Computed values

In2Ga3As2Sb3 (space group R3m), -0.5% biaxial strain in the (10-10) plane by r²SCAN -> cell parameter a 4.339 Å, unit cell dimension c 52.94 Å, ρ 5.530 g/cm³, average distance from each atom to its closest neighbor 2.595 Å, smallest first-neighbour distance of antimony 2.635 Å, longest Sb bond length in the first coordination shell 2.824 Å
MgZrN₂ (space group No. 141), -1% biaxial strain in the (001) plane by r²SCAN -> cell parameter a 4.412 Å, unit cell dimension c 9.285 Å, ρ 5.274 g/cm³, average distance from each atom to its closest neighbor 2.208 Å, smallest first-neighbour distance of nitrogen 2.208 Å, longest N bond length in the first coordination shell 2.420 Å
IrSeF (space group No. 160) by HSE06+D3 -> cell parameter a 3.457 Å, unit cell dimension c 15.09 Å, ρ 9.257 g/cm³, average distance from each atom to its closest neighbor 2.316 Å, avg. distance from Se to its 3 NNs 2.357 Å
In3GaP3As (space group Pm), at 2 GPa by HSE -> cell parameter a 5.800 Å, b-axis length 4.082 Å, unit cell dimension c 8.199 Å, ρ 4.978 g/cm³, average distance from each atom to its closest neighbor 2.456 Å, smallest first-neighbour distance of arsenic 2.442 Å
CsRbLa₂O₄ (space group No. 187) by r²SCAN -> cell parameter a 3.749 Å, unit cell dimension c 13.43 Å, ρ 5.691 g/cm³, average distance from each atom to its closest neighbor 2.617 Å
Mn₄Fe₂AlPb (space group No. 139) by GGA-PBEsol (remark: doubtful) -> cell parameter a 5.416 Å, unit cell dimension c 7.052 Å
YTlSe2 (space group P63/mmc), +1% biaxial strain in the (0001) plane by r²SCAN -> cell parameter a 4.201 Å, unit cell dimension c 15.45 Å, ρ 6.346 g/cm³, average distance from each atom to its closest neighbor 3.001 Å, smallest first-neighbour distance of yttrium 2.889 Å, longest Y bond length in the first coordination shell 2.889 Å; vs measured: unstrained YTlSe2 (monoclinic): density 6.34 g/cm³ (X-ray)
BeAg₂SiS₄ (space group No. 82) by r²SCAN -> cell parameter a 5.628 Å, unit cell dimension c 9.650 Å, ρ 4.140 g/cm³, average distance from each atom to its closest neighbor 2.232 Å, avg. distance from Ag to its 4 NNs 2.562 Å
Ir₅Rh₃ (space group No. 123) by r²SCAN -> cell parameter a 2.704 Å, unit cell dimension c 15.34 Å, ρ 18.80 g/cm³, average distance from each atom to its closest neighbor 2.693 Å
2H-copper aluminum oxide (space group No. 194), at 8 GPa by r²SCAN -> cell parameter a 2.796 Å, unit cell dimension c 11.23 Å, ρ 5.350 g/cm³, average distance from each atom to its closest neighbor 1.855 Å, smallest first-neighbour distance of aluminum 1.879 Å, longest Al bond length in the first coordination shell 1.879 Å; vs measured: CuAlO2 (P63/mmc) at ambient pressure: a = 2.863, c = 11.314 Å; CuAlO2 (delafossite, R-3m) at ambient pressure: density 5.06 g/cm³
Mg₂ZnO₃ (space group No. 47) by r²SCAN -> cell parameter a 2.990 Å, b-axis length 4.221 Å, unit cell dimension c 8.963 Å, ρ 4.756 g/cm³, average distance from each atom to its closest neighbor 2.104 Å
chalcopyrite magnesium silicon phosphide (space group No. 122) by r²SCAN -> cell parameter a 5.713 Å, unit cell dimension c 10.18 Å, ρ 2.285 g/cm³, average distance from each atom to its closest neighbor 2.323 Å; vs measured: a = 5.72, c = 10.12 Å (chalcopyrite, 298 K), density 2.296 g/cm³ (chalcopyrite, X-ray)
C₅N₄ (space group No. 161), at 1 GPa by HSE06+D3 -> cell parameter a 8.670 Å, unit cell dimension c 11.31 Å, ρ 1.571 g/cm³, average distance from each atom to its closest neighbor 1.184 Å, smallest first-neighbour distance of carbon 1.146 Å, longest C bond length in the first coordination shell 1.477 Å; vs measured: C5N4 (R3c) at ambient pressure: a = 9.062, c = 11.625 Å
NaLi₂AcP₂ (space group No. 164) by HSE -> cell parameter a 7.605 Å, b-axis length 4.391 Å, unit cell dimension c 7.231 Å, ρ 4.482 g/cm³, average distance from each atom to its closest neighbor 2.735 Å, avg. distance from Ac to its 6 NNs 3.155 Å
NaMoCl₆ (space group No. 148), +1% uniaxial strain along [0001] by r²SCAN -> cell parameter a 6.328 Å, unit cell dimension c 17.70 Å, ρ 2.691 g/cm³, average distance from each atom to its closest neighbor 2.398 Å, smallest first-neighbour distance of chlorine 2.337 Å, longest Cl bond length in the first coordination shell 2.337 Å
AlBP₂ (space group No. 115) by GGA-PBEsol -> cell parameter a 3.469 Å, unit cell dimension c 5.212 Å, ρ 2.640 g/cm³, average distance from each atom to its closest neighbor 2.110 Å
GaAlSb₂ (space group No. 156), +1% uniaxial strain along [0001] by HSE -> cell parameter a 4.333 Å, unit cell dimension c 7.218 Å, ρ 4.813 g/cm³, average distance from each atom to its closest neighbor 2.665 Å, smallest first-neighbour distance of aluminum 2.665 Å, longest Al bond length in the first coordination shell 2.698 Å
weberite-type La₃TaO₇ (space group No. 63) by r²SCAN -> cell parameter a 11.20 Å, b-axis length 7.579 Å, unit cell dimension c 7.778 Å, ρ 7.140 g/cm³, average distance from each atom to its closest neighbor 2.160 Å, smallest first-neighbour distance of tantalum 1.992 Å
Pb₅S₂Se₂Te (space group No. 160) by HSE -> cell parameter a 4.352 Å, unit cell dimension c 53.35 Å, ρ 7.887 g/cm³, average distance from each atom to its closest neighbor 3.054 Å, smallest first-neighbour distance of tellurium 3.212 Å, longest Te bond length in the first coordination shell 3.219 Å
B2 TiCo (space group No. 221) by r²SCAN -> cell parameter a 2.987 Å, ρ 6.654 g/cm³, average distance from each atom to its closest neighbor 2.587 Å, smallest first-neighbour distance of titanium 2.587 Å, longest Ti bond length in the first coordination shell 2.587 Å; vs measured: a = 2.994 Å (bcc, 298 K)
GaAl₂B₂As₅ (space group No. 160) by r²SCAN -> cell parameter a 3.768 Å, unit cell dimension c 46.70 Å, ρ 4.511 g/cm³, average distance from each atom to its closest neighbor 2.239 Å
PdNiGe (space group No. 129), +1.5% uniaxial strain along [110] by r²SCAN -> cell parameter a 3.631 Å, unit cell dimension c 6.183 Å, ρ 9.687 g/cm³, average distance from each atom to its closest neighbor 2.391 Å, smallest first-neighbour distance of nickel 2.359 Å, longest Ni bond length in the first coordination shell 2.591 Å; vs measured: unstrained PdNiGe (PbFCl type, P4/nmm): a = 3.595, c = 6.272 Å (X-ray diffraction), density 9.74 g/cm³ (X-ray density, X-ray diffraction)
InAl₂N₃ (space group No. 164), +2% uniaxial strain along [1-100] by r²SCAN -> cell parameter a 3.041 Å, unit cell dimension c 7.442 Å, ρ 5.953 g/cm³, average distance from each atom to its closest neighbor 2.088 Å, smallest first-neighbour distance of nitrogen 2.048 Å, longest N bond length in the first coordination shell 2.288 Å
Li₃NbS₃Te (space group No. 160), -1% biaxial strain in the (0001) plane by r²SCAN -> cell parameter a 8.937 Å, unit cell dimension c 10.15 Å, ρ 2.394 g/cm³, average distance from each atom to its closest neighbor 2.390 Å, smallest first-neighbour distance of tellurium 2.617 Å, longest Te bond length in the first coordination shell 2.893 Å
ScAuGe (space group P63mc), +1% uniaxial strain along [11-20] by GGA-PBEsol -> cell parameter a 4.304 Å, unit cell dimension c 6.775 Å, ρ 9.539 g/cm³, average distance from each atom to its closest neighbor 2.659 Å, smallest first-neighbour distance of germanium 2.576 Å, longest Ge bond length in the first coordination shell 3.214 Å; vs measured: unstrained ScAuGe (P63mc): a = 4.308 Å (Guinier powder X-ray diffraction)
La₄Se₃SCl₄ (space group No. 6), +2.4% biaxial strain in the (001) plane by r²SCAN -> cell parameter a 7.783 Å, b-axis length 4.453 Å, unit cell dimension c 8.955 Å, ρ 5.172 g/cm³, average distance from each atom to its closest neighbor 2.961 Å, smallest first-neighbour distance of chlorine 2.887 Å
TiTa₃Si₂ (space group No. 42), +1% biaxial strain in the (001) plane by r²SCAN -> cell parameter a 5.065 Å, b-axis length 8.817 Å, unit cell dimension c 8.630 Å, ρ 11.15 g/cm³, average distance from each atom to its closest neighbor 2.601 Å, smallest first-neighbour distance of titanium 2.643 Å
Ga₂Sb₄N₃As₃ (space group No. 25) by r²SCAN (remark: doubtful: a label or description may not fit the structure that was computed) -> cell parameter a 3.632 Å, b-axis length 4.855 Å
TeSeO6 (space group R-3) by r²SCAN -> cell parameter a 4.786 Å, unit cell dimension c 12.64 Å, ρ 6.013 g/cm³, average distance from each atom to its closest neighbor 1.813 Å
CrB4 (space group Immm) by r²SCAN -> cell parameter a 2.849 Å, b-axis length 4.732 Å, unit cell dimension c 5.461 Å, ρ 4.297 g/cm³, average distance from each atom to its closest neighbor 1.796 Å, smallest first-neighbour distance of boron 1.724 Å; vs measured: a = 2.866, b = 4.744, c = 5.477 Å (diffraction, on the paper's own axes); CrB4 (orthorhombic, Pnnm): density 4.25 g/cm³
TaMoSi₂C₄ (space group No. 156), at 4 GPa by r²SCAN -> cell parameter a 3.143 Å, unit cell dimension c 10.99 Å, ρ 6.729 g/cm³, average distance from each atom to its closest neighbor 1.934 Å, mean bond length between the Ta site and its 4 nearest neighbours 2.052 Å
Ni₃InSnSe₂ (space group No. 166) by GGA-PBEsol -> cell parameter a 5.367 Å, unit cell dimension c 13.91 Å, ρ 8.145 g/cm³, average distance from each atom to its closest neighbor 2.411 Å